First-principles data

Al₂GeTe (space group I4̄2d, no. 122); HSEsol; enthalpy of formation -0.26 eV atom⁻¹
beta-SrCN₂; r2SCAN; atomic volume 17.2 Å³ per atom [experiment: volume 17.12 Å³/atom (293 K, diffraction)]
CdCrIO₆ (space group P312, no. 149); r2SCAN+U; calculated minimum vertical gap between the valence and conduction bands 1.68 eV
BaCuSn2 (space group Cmcm), (131) surface; r2SCAN; specific surface energy 0.58 J m-2